DFT results

We ran B3LYP on cubic mercury difluoride and found that its calculated band gap is 3.06 eV.
When cadmium silicon diphosphide in #122 (r²SCAN-relaxed geometry) is calculated with G0W0@HSE06, the calculated band gap is 2.33 eV. In the lab, it shows a band gap of 2.1 eV (chalcopyrite, 300 K).
We ran r2SCANh on rock salt chromium(III) nitride in #225 and found that its elastic constant C33 is 634 GPa, its elastic constant C44 is 176 GPa and its elastic constant C66 is 176 GPa.
When FeGe(OH)6 in #1 is calculated with r2SCAN+U, the net moment is 0.00 μB per atom.
We ran r2SCAN+D3 on GdAgGe in #189 and found that its longitudinal speed of sound is 4.30 km/s, its transverse speed of sound is 2.48 km/s and its Debye temperature is 298 K.
When CsCuS6 in P-1 is calculated with r2SCAN meta-GGA, the lattice constant a is 7.285 Å, the lattice constant b is 10.847 Å, the lattice constant c is 11.254 Å, the cell angle α is 74.42 degrees, the cell angle β is 84.89 degrees and the cell angle γ is 77.94 degrees.
When Fe2P-type dinickel phosphide is calculated with PBE+D3, the energy of formation is -0.57 eV per atom. As measured, it has a formation enthalpy of -44.17 kcal/mol (298 K).
When TlAgSe2 in #162 is calculated with vdW-DF-cx, the volume is 27.6 Å³ per atom. Experimentally, it has a volume of 28.01 Å³/atom (diffraction).